DFT results

CdSn2O2I2 [C2/m, monoclinic]
functional: rev-vdW-DF2
hole mass (harmonic mean over directions): 0.876 m_e

Ba2RuFeO6 [Fm-3m], +1.5% uniaxial strain along [111], other dimensions held
functional: hybrid DFT (HSE06)
net magnetic moment: 0.80 μB/atom

ZrNbRu2Co2 intermetallic [Imm2, orthorhombic]
functional: r²SCAN+rVV10
volume: 14.3 Å³/atom

orthorhombic GeSe, +3% equibiaxial strain in (001)
functional: DFT (LDA)
calculated band gap: 0.67 eV
experiment: unstrained GeSe (Pnma): band gap = 1.2 eV (optical)

hafnium palladium antimonide (Hf2PdSb3) [P-4m2, tetragonal]
functional: hybrid DFT (HSE06)
volume: 21.8 Å³/atom

sodium tantalum fluoride (NaTaF6) [R-3m, rhombohedral]
functional: hybrid DFT (HSE06)
calculated band gap: 8.33 eV

Mg2CdSe2Te [Cmc21]
functional: hybrid DFT (HSE06)
lattice constant a: 13.13 Å
lattice constant b: 7.535 Å
lattice constant c: 7.090 Å
density: 4.227 g/cm³
mean distance to the nearest neighbour: 2.629 Å

CdSnSTe [P2/m, monoclinic]
functional: PET-OMAD-S (machine-learned potential)
remark: without LO-TO splitting
highest zone-center phonon frequency: 181 cm-1

CaTiN2O8 [C2/m]
functional: hybrid DFT (HSE06)
density: 3.128 g/cm³
mean distance to the nearest neighbour: 1.483 Å
lattice constant a: 7.575 Å
lattice constant b: 4.839 Å
lattice constant c: 7.082 Å
β of the conventional cell: 93.78 °

BeZn4Se3Te2 [Imm2, orthorhombic]
functional: DFT (r2SCAN)
volume: 23.8 Å³/atom

vanadium gallium fluoride (VGaF3) [Pm-3m, cubic], -1% equibiaxial strain in (001)
functional: hybrid DFT (HSE06)
largest spin moment on one atom: 2.404 μB
energy relative to the unstrained cell: 1.588 meV/atom
mean in-plane stress, positive in tension: -1.830 GPa

calcium copper oxide (CaCu2O3) [Pmmn, orthorhombic], -0.5% equibiaxial strain in (001)
functional: DFT (r2SCAN)
longest distance from O to its first shell of neighbours: 2.029 Å
strain normal to the (001) plane: 0.612 %